Simulation summary

Cd₂STe [#160], neutral Cd vacancy defect (VCd) (next to 1 S and 3 Te), 28-atom supercell, referenced to the pure elements by PBEsol -> E_form 1.98 eV
MoSSe [P63mc], sheet, 3 layers by HSE06@PBE -> calculated E_g 0.75 eV [expt.: MoSSe (P3m1): optical gap 1.68 eV (film, 1 layer, photoluminescence)]
Al₅As₄GaSb₂ [#8] by PBE -> bulk elastic modulus 59 GPa
3C-CSi, P-on-C substitution (PC), 6.25% P substitution by PBE -> a-axis lattice constant 4.430 angstrom, average nearest-neighbor distance at the 4-coordinate dopant site 2.178 angstrom, relative change in volume per atom 3.477 %
rutile O₂Ti, neutral Ti vacancy defect (VTi), 24-site supercell by LDA -> total spin magnetic moment of the cell 4.001 Bohr magnetons, maximum local spin moment 0.801 Bohr magnetons
Al₂AuCoIn₂ [#166], (11-20) facet, 8.4 Å thick by PBE -> surface energy per unit area 0.97 J/m^2
Pt₂Si₃ [#194], (0001) facet, 6.0 Å thick by PET-OMat-S (machine-learned potential) -> surface energy per unit area 1.02 J/m^2
ScZnAlO4 [R3m], (11-20) surface, 6.5 Å film by PBEsol -> ⟨d_NN⟩ 1.877 angstrom, film thickness t from the outermost nuclear positions 5.428 angstrom, smallest interatomic separation 1.773 angstrom